[MACE-MPA-0 (machine-learned potential)] Ag2CdSnS4 (space group I-42m): volume per atom = 25.3 Å³ per atom
[PET-OMAD-S (machine-learned potential)] WIr (space group P4/mmm): E_form = -0.28 eV/atom
[DFT-PBEsol] Y2Pt2Cu (space group Immm): E_form = -0.94 eV/atom
[PET-OMAD-S (machine-learned potential)] TiTa4 (space group R-3m): E_form = 0.02 eV/atom
[vdW-DF3-opt2] LaMo2Sn2C (space group P4/mmm): E_form = -0.21 eV/atom
[PET-MAD-S 1.6 (machine-learned potential)] Al7P2As3Sb2 (space group R3m), biaxially strained by -1.5% in the (10-10) plane: lowest q = 0 optical phonon frequency ν_opt (minus sign if imaginary) = 35.64 cm^-1
[DFT-HSE06] Si3Ge2Sn (space group P3m1), -2.4% uniaxial strain along [0001]: volume per atom = 22.8 Å³ per atom
[DFT-PBEsol] VNb4 (space group R-3m): volume per atom = 16.7 Å³ per atom
[DFT (LDA)] Li3POSe3 (space group Cm): orientationally averaged effective hole mass (harmonic average) = 0.936 mₑ
[PBEsol+DMFT] ZrCo2P2 (space group P-3m1), P = 1.5 GPa: calculated E_g = 0.00 eV
[EV93] YSc2InN4 (space group I-4m2): effective mass of electrons = 0.34 mₑ
[DFT-r2SCAN] Ca4Ir2Pt2C3N (space group Fmmm), with the lattice vectors of Sr4Ir2Pt2C3N: mean nearest-neighbour distance = 2.174 angstrom, mean distance d_avg of the 4 nearest atoms from the Ca site = 2.770 angstrom
[SOGGA] ScAuS2 (space group P3m1): calculated E_g = 1.07 eV
[DFT-HSE06] ordered HgS0.75Se0.25 (space group I4/mmm): E_form = -0.03 eV/atom
[DFT-PBEsol] ZrRuGa (space group Imma): lowest q = 0 optical phonon frequency ν_opt (minus sign if imaginary) = -69.87 cm^-1
[DFT-HSE06] YNi3Zn2 (space group P6/mmm), with the lattice vectors of YNi3Cu2: DOS near E_F (about ±0.2 eV) = 0.406 states/eV per atom, largest on-site spin moment = 0.021 Bohr magnetons
[DFT (LDA)] Ta5Ni (space group C2/m): DOS near E_F (about ±0.2 eV) = 0.915 states/eV per atom
[DFT-HSE06] BaAgP (space group Cmcm): calculated E_g = 0.76 eV
[DD-RSH-CAM] BaTiP2S8 (space group P-3), biaxially strained by +3% in the (0001) plane: calculated E_g = 1.79 eV
[EAM (force field)] Ti4Co3Cu (space group Pmmm), +4.5% [100]/[010] shear strain: energy difference ΔE with respect to the unstrained lattice = 7.819 meV atom⁻¹, shear stress σ_s = 3.908 GPa
[PET-MAD-S 1.6 (machine-learned potential)] KAgZrF6 (space group P312), P = 20 GPa: volume per atom = 12.5 Å³ per atom
[vdW-DF-cx] spinel CdIn2O4 (space group Fd-3m): volume per atom = 14.2 Å³ per atom; vs lab value: volume 13.75 Å³/atom (diffraction)
[HSE06@PBE] lead tetrafluoride (space group I4/mmm), +1.5% biaxial (001) strain at constant perpendicular cell length: calculated lowest direct bandgap = 4.067 eV
[DFT-r2SCAN] LaBrI2 (space group P21/m): unit cell dimension a = 8.326 angstrom, b-axis length = 4.622 angstrom, c = 8.613 angstrom, volumetric mass density = 5.250 g/cc, mean nearest-neighbour distance = 3.207 angstrom, lattice angle β of the conventional cell = 115.6 degrees
[DFT-PBEsol] NiAs-type PtSn (space group P63/mmc), +1.6% biaxial strain in the (11-20) plane (remark: without LO-TO splitting): highest optical phonon frequency at Γ = 176 cm^-1
[DFT-r2SCAN] LaFe2C2 (space group I4/mmm), +4.5% biaxial strain in the (001) plane, other dimensions held: mean nearest-neighbour distance = 2.188 angstrom, distance from carbon to the closest atom in its first coordination shell = 1.950 angstrom, longest C bond length in the first coordination shell = 1.950 angstrom
[DFT-r2SCAN] MgCdGe2P3As (space group P1), +1.5% [010] uniaxial strain: volume per atom = 23.0 Å³ per atom
[r2SCAN+D3(BJ)] 3R-molybdenum disulphide (space group R3m) (remark: without LO-TO splitting): highest optical phonon frequency at Γ = 471 cm^-1; vs lab value: MoS2 (P63/mmc): highest zone-centre phonon 470 cm⁻¹ (300 K, infrared reflectivity)
[DFT-HSE06] Mg2BC2 (space group I4/mmm): volume per atom = 11.5 Å³ per atom
[r2SCAN+D3(BJ)] BaSrS2O8 (space group R-3), on the lattice of BaSrSe2O8: lowest q = 0 optical phonon frequency ν_opt (minus sign if imaginary) = 57.70 cm^-1, orientationally averaged electronic relative permittivity ε_r,∞ = 2.510, zero-frequency electronic refractive index (directional average) = 1.584, refractive index difference n_e − n_o = -0.026
[N12] Y3ScAl4Ge4 (space group Cm): DOS near E_F (about ±0.4 eV) = 0.310 states/eV per atom, mixing energy relative to ScAlGe and YAlGe in the Cmcm structure = 11.07 meV atom⁻¹
[DFT-PBEsol] ordered Hg0.5Mg0.5S (space group P3m1): B_0 = 59 GPa